First-principles data

monoclinic CuNa$_4$O$_3$ in Cm by a learned potential, on a structure that the potential relaxed and DFT didn't → mean atomic volume of the structure optimised with a machine-learned potential and not with DFT 13.24 A^3/atom, E$_f$ (MLIP energy and geometry, not DFT-relaxed) -1.252 eV/atom, ΔE$_{MLIP}$ vs. competing phases (MLIP-relaxed, not DFT-relaxed) 73 meV per atom
orthorhombic calcium carbide in Cmcm by a learned potential, on a structure that the potential relaxed and DFT didn't → mean atomic volume of the structure optimised with a machine-learned potential and not with DFT 16.42 A^3/atom, E$_f$ (MLIP energy and geometry, not DFT-relaxed) -0.086 eV/atom, ΔE$_{MLIP}$ vs. competing phases (MLIP-relaxed, not DFT-relaxed) 113 meV per atom; vs experimental value: CaC2 (P-1): volume = 16.32 Å³/atom (diffraction); CaC2 (α): formation enthalpy = -62.76 kJ/mol (298 K)
Sc2WTe5 in Pnma by a learned potential, on a structure that the potential relaxed and DFT didn't → mean atomic volume of the structure optimised with a machine-learned potential and not with DFT 24.93 A^3/atom, E$_f$ (MLIP energy and geometry, not DFT-relaxed) -0.667 eV/atom, ΔE$_{MLIP}$ vs. competing phases (MLIP-relaxed, not DFT-relaxed) 271 meV per atom
rhombohedral IrCd$_3$O$_6$ in R-3 by a learned potential, on a structure that the potential relaxed and DFT didn't → mean atomic volume of the structure optimised with a machine-learned potential and not with DFT 13.12 A^3/atom, E$_f$ (MLIP energy and geometry, not DFT-relaxed) -1.001 eV/atom, ΔE$_{MLIP}$ vs. competing phases (MLIP-relaxed, not DFT-relaxed) 68 meV per atom
Ti8OsCuBeTe in P-1 by a learned potential, on a structure that the potential relaxed and DFT didn't → mean atomic volume of the structure optimised with a machine-learned potential and not with DFT 15.95 A^3/atom, E$_f$ (MLIP energy and geometry, not DFT-relaxed) -0.231 eV/atom, ΔE$_{MLIP}$ vs. competing phases (MLIP-relaxed, not DFT-relaxed) 97 meV per atom
tetragonal Sn$_5$Zn$_6$Ag$_{12}$Te$_5$Se$_{17}$ in I-4m2 by a learned potential, on a structure that the potential relaxed and DFT didn't → mean atomic volume of the structure optimised with a machine-learned potential and not with DFT 27.20 A^3/atom, E$_f$ (MLIP energy and geometry, not DFT-relaxed) -0.331 eV/atom, ΔE$_{MLIP}$ vs. competing phases (MLIP-relaxed, not DFT-relaxed) 98 meV per atom
tetragonal Pd$_5$VTe in P4/mmm by a learned potential, on a structure that the potential relaxed and DFT didn't → mean atomic volume of the structure optimised with a machine-learned potential and not with DFT 16.43 A^3/atom, E$_f$ (MLIP energy and geometry, not DFT-relaxed) -0.272 eV/atom, ΔE$_{MLIP}$ vs. competing phases (MLIP-relaxed, not DFT-relaxed) 70 meV per atom
monoclinic TiP$_3$N$_6$ in C2/c by a learned potential, on a structure that the potential relaxed and DFT didn't → mean atomic volume of the structure optimised with a machine-learned potential and not with DFT 10.41 A^3/atom, E$_f$ (MLIP energy and geometry, not DFT-relaxed) -0.539 eV/atom, ΔE$_{MLIP}$ vs. competing phases (MLIP-relaxed, not DFT-relaxed) 78 meV per atom
cubic indium bismuthide in Pm-3n by a learned potential, on a structure that the potential relaxed and DFT didn't → mean atomic volume of the structure optimised with a machine-learned potential and not with DFT 46.42 A^3/atom, E$_f$ (MLIP energy and geometry, not DFT-relaxed) 0.190 eV/atom, ΔE$_{MLIP}$ vs. competing phases (MLIP-relaxed, not DFT-relaxed) 204 meV per atom; vs experimental value: InBi (P4/nmm): volume = 29.88 Å³/atom (diffraction)
Ag2SiAs in C2/m by a learned potential, on a structure that the potential relaxed and DFT didn't → mean atomic volume of the structure optimised with a machine-learned potential and not with DFT 18.49 A^3/atom, E$_f$ (MLIP energy and geometry, not DFT-relaxed) 0.126 eV/atom, ΔE$_{MLIP}$ vs. competing phases (MLIP-relaxed, not DFT-relaxed) 175 meV per atom
monoclinic V$_5$Ca$_3$O$_{13}$ in Pm by a learned potential, on a structure that the potential relaxed and DFT didn't → mean atomic volume of the structure optimised with a machine-learned potential and not with DFT 11.87 A^3/atom, E$_f$ (MLIP energy and geometry, not DFT-relaxed) -2.746 eV/atom, ΔE$_{MLIP}$ vs. competing phases (MLIP-relaxed, not DFT-relaxed) 130 meV per atom
CrB6 in R-3m by a learned potential, on a structure that the potential relaxed and DFT didn't → mean atomic volume of the structure optimised with a machine-learned potential and not with DFT 7.32 A^3/atom, E$_f$ (MLIP energy and geometry, not DFT-relaxed) -0.076 eV/atom, ΔE$_{MLIP}$ vs. competing phases (MLIP-relaxed, not DFT-relaxed) 107 meV per atom
tetragonal NiSi$_3$P$_2$ in I-4m2 by a learned potential, on a structure that the potential relaxed and DFT didn't → mean atomic volume of the structure optimised with a machine-learned potential and not with DFT 17.77 A^3/atom, E$_f$ (MLIP energy and geometry, not DFT-relaxed) -0.121 eV/atom, ΔE$_{MLIP}$ vs. competing phases (MLIP-relaxed, not DFT-relaxed) 151 meV per atom
triclinic SrH$_2$B$_2$O$_5$ in P1 by a learned potential, on a structure that the potential relaxed and DFT didn't → mean atomic volume of the structure optimised with a machine-learned potential and not with DFT 8.84 A^3/atom, E$_f$ (MLIP energy and geometry, not DFT-relaxed) -2.366 eV/atom, ΔE$_{MLIP}$ vs. competing phases (MLIP-relaxed, not DFT-relaxed) 134 meV per atom
Co4Ge in I4/m by a learned potential, on a structure that the potential relaxed and DFT didn't → mean atomic volume of the structure optimised with a machine-learned potential and not with DFT 11.15 A^3/atom, E$_f$ (MLIP energy and geometry, not DFT-relaxed) -0.069 eV/atom, ΔE$_{MLIP}$ vs. competing phases (MLIP-relaxed, not DFT-relaxed) 36 meV per atom
monoclinic Cr$_2$MoK$_3$H$_{12}$ in P2$_1$/m by a learned potential, on a structure that the potential relaxed and DFT didn't → mean atomic volume of the structure optimised with a machine-learned potential and not with DFT 11.44 A^3/atom, E$_f$ (MLIP energy and geometry, not DFT-relaxed) -0.048 eV/atom, ΔE$_{MLIP}$ vs. competing phases (MLIP-relaxed, not DFT-relaxed) 78 meV per atom
orthorhombic Rh$_3$BiS$_6$ in Cmcm by a learned potential, on a structure that the potential relaxed and DFT didn't → mean atomic volume of the structure optimised with a machine-learned potential and not with DFT 18.03 A^3/atom, E$_f$ (MLIP energy and geometry, not DFT-relaxed) -0.370 eV/atom, ΔE$_{MLIP}$ vs. competing phases (MLIP-relaxed, not DFT-relaxed) 153 meV per atom
CaPtO2 in Cmcm by a learned potential, on a structure that the potential relaxed and DFT didn't → mean atomic volume of the structure optimised with a machine-learned potential and not with DFT 14.50 A^3/atom, E$_f$ (MLIP energy and geometry, not DFT-relaxed) -1.819 eV/atom, ΔE$_{MLIP}$ vs. competing phases (MLIP-relaxed, not DFT-relaxed) 152 meV per atom
cubic ZnNi$_6$Mg in Fm-3m by a learned potential, on a structure that the potential relaxed and DFT didn't → mean atomic volume of the structure optimised with a machine-learned potential and not with DFT 11.50 A^3/atom, E$_f$ (MLIP energy and geometry, not DFT-relaxed) -0.084 eV/atom, ΔE$_{MLIP}$ vs. competing phases (MLIP-relaxed, not DFT-relaxed) 57 meV per atom
tetragonal barium oxide in I4/m by a learned potential, on a structure that the potential relaxed and DFT didn't → mean atomic volume of the structure optimised with a machine-learned potential and not with DFT 31.13 A^3/atom, E$_f$ (MLIP energy and geometry, not DFT-relaxed) -2.657 eV/atom, ΔE$_{MLIP}$ vs. competing phases (MLIP-relaxed, not DFT-relaxed) 216 meV per atom; vs experimental value: BaO (rock-salt, Fm-3m): formation enthalpy = -556.6 kJ/mol (298 K)
hexagonal indium monotelluride in P6$_3$/mmc by a learned potential, on a structure that the potential relaxed and DFT didn't → mean atomic volume of the structure optimised with a machine-learned potential and not with DFT 34.75 A^3/atom, E$_f$ (MLIP energy and geometry, not DFT-relaxed) -0.415 eV/atom, ΔE$_{MLIP}$ vs. competing phases (MLIP-relaxed, not DFT-relaxed) -31 meV per atom; vs experimental value: InTe (Fm-3m): volume = 29.22 Å³/atom (diffraction); InTe (I4/mcm): formation enthalpy = -71.2 kJ/mol, or -0.369 eV/atom (298.15 K, direct synthesis in a calorimetric bomb)